DFT results

According to CHGNet 0.3.0 (machine-learned potential), an isolated sheet of GaS has an in-plane ⟨Y_2D⟩ of 37.45 N/m. According to SevenNet-l3i5 (machine-learned potential), Na2MnN2 [P-3m1] has an atomic volume of 14.3 Å3/atom. At the DFT-PBEsol level, Mn6AuZnN2 [P4/mmm] shows a magnetic moment of 0.98 μB/atom. At the DFT (r2SCAN) level, LaVO2S [P4/mmm] (at 4 GPa) (remark: doubtful) shows a maximum local spin moment of 1.596 μB. At the DFT-PBE level, GeSi3O8 [C2/m] (-2.4% biaxial strain in the (001) plane) shows a lowest zone-center optical phonon frequency (negative if imaginary) of 215.4 cm⁻¹. At the MACE-MPA-0 (machine-learned potential) level, Fe4Pd [Fmmm] shows an isotropic shear modulus μ (Hill approximation) of 64.49 GPa, an E_Hill of 173.1 GPa, a Poisson's ratio ν_H in the Hill approximation of 0.342, an aggregate compressional wave velocity V_P of 5.616 km/s, a v_t (polycrystal) of 2.751 km/s and an elastic Debye temperature θ_D of 392.7 K. According to rev-vdW-DF2, WMo2 [Fmmm] (-1% biaxial strain in the (100) plane) has a density of electronic states g(E) within roughly 0.2 eV on either side of the Fermi level of 0.547 states/eV per atom, a ⟨v_F⟩ of 7.797 10⁵ m/s, an E_strain of 5.428 meV per atom and an average in-plane stress (tensile positive) of -5.537 GPa. According to GW (G0W0@PBE), LaScO3 [P3m1] has a computed bandgap energy of 5.37 eV. Measurements on LaScO3 (Pnma) find a band gap of 6.0 eV (onset of optical conductivity).